compound, space group, experimental value, theory, remark, net magnetic moment μ [Bohr magnetons per atom]
Cr2GaC, P63/mmc, -, HSE06, in its own antiferromagnetic order, 0.00
C15 Laves phase CeIr2, -, -, MS2, -, 0.00
copper iron selenide (CuFeSe2), P-42m, -, B3LYP, in its own antiferromagnetic order, 0.00
CaFe4Sb12 skutterudite, -, -, r2SCAN, in its own antiferromagnetic order, 0.00
spinel cadmium chromium sulfide, -, "saturation moment per atom 0.8286 μB (single crystal, 4.5 K, SQUID magnetometry at 1 T)", B3LYP, -, 0.86
mullite-type Bi2Fe4O9, -, -, PBE, in its own antiferromagnetic order, 0.00
chalcocyanite (copper(II) sulfate), -, -, vdW-DF2, in its own antiferromagnetic order, 0.00
green phase Er211, -, -, PBE+D3, in its own antiferromagnetic order; 4f moments left out, 0.00
fcc nickel, -, saturation moment per atom 0.6 μB (fcc), BEEF-vdW, -, 0.67
monoclinic double perovskite Sr2YbNbO6, -, -, HSE06+D3, -, 0.10
BaNd2CuO5, P4/mbm, -, HSE06, 4f moments left out, 0.11
Ti3GeC2, P63/mmc, -, revPBE, -, 0.00